Simulation summary

According to r2SCAN+U, orthorhombic AlMnLa₂O₆ (Pmc2₁, no. 26) (remark: the magnetic order is undecided) has a largest atomic magnetic moment of 3.44 μ_B, a magnetic polarization J of 0.40 T, a magnitude of the spin polarization at the Fermi level of 100 % and an energy of the lowest non-ferromagnetic order relative to the ferromagnetic state of 0.0 meV per magnetic atom.
At the DFT (PBE) level, cubic Mg₄CeLi (F-43m, no. 216) shows a total magnetic moment per atom of 0.00 Bohr magnetons per atom.
According to r2SCAN meta-GGA, EuAuSi (P-6m2) has a density of 9.09 g/cc, an energy relative to competing phases of 19 meV atom⁻¹, an atomization energy per atom of 4.18 eV/atom and a N(EF) of 1.09 per eV per atom.
At the DFT (PBE) level, fcc RuH shows an average volume per atom of 8.0 Å^3/atom.
At the r2SCAN+U level, monoclinic TiNi₂Ag₂O₅ (Pm, no. 6) (remark: the magnetic order is undecided) shows a total magnetic moment per atom of 0.20 Bohr magnetons per atom.
According to HSE06 hybrid DFT, monoclinic LaB₃O₆ (Cc, no. 9) has a computed smallest valence-to-conduction band separation at the same k-point of 7.43 eV, a density of 5.12 g/cc and an energy relative to competing phases of 72 meV atom⁻¹. In experiments on LaB3O6 (C2/c), the density is 4.2 g/cm³ (single crystal, X-ray density, X-ray diffraction).
According to the learned potential PET-MAD, at its own relaxed structure and not DFT's, cubic AlAuTh (F-43m, no. 216) has a MLIP-relaxed volume of 25.44 Å^3/atom, a ML-potential energy of formation for structures optimised with the same potential of -0.628 eV/atom and an energy relative to competing phases from a machine-learning potential at its own optimized geometries of 119 meV atom⁻¹.
According to r2SCAN meta-GGA, rhombohedral Sc₅Ca₃N₇ (R3m, no. 160) has a bulk elastic modulus of 137 GPa.
At the r2SCAN meta-GGA level, rhombohedral Mn₂CuKF₆ (R32, no. 155) shows a total magnetic moment per atom of 0.00 Bohr magnetons per atom.
At the diffusion Monte Carlo on cohesion (with LDA's fixed nodes, against r2SCAN) level, triclinic Li₄P₄O₈N₄H₄·4H₂O (P-1, no. 2) shows a cohesive energy correction ΔE_coh from diffusion quantum Monte Carlo of 0.03 eV/atom.
According to DFT (PBE), U6Ni (I4/mcm) has an average volume per atom of 19.5 Å^3/atom. As measured, it has a volume of 20.01 Å³/atom (diffraction).
According to r2SCAN+U, orthorhombic Fe₂Sr₂O₅ (Cmmm, no. 65) has a total magnetic moment per atom of 0.00 Bohr magnetons per atom.
According to r2SCAN+U, MoBAs2O9 (P4cc) has a density of 4.17 g/cc and an energy relative to competing phases of -15 meV atom⁻¹.
According to r2SCAN meta-GGA, tetragonal AlNiLiGe (I4/mmm, no. 139) has a formation energy of -0.26 eV/atom.
At the r2SCAN meta-GGA level, rhombohedral Al₇Ga₂Pt₆ (R-3, no. 148) shows a total magnetic moment per atom of 0.00 Bohr magnetons per atom.
At the r2SCANh level, La3CuSnS7 (P63) shows an average volume per atom of 23.6 Å^3/atom.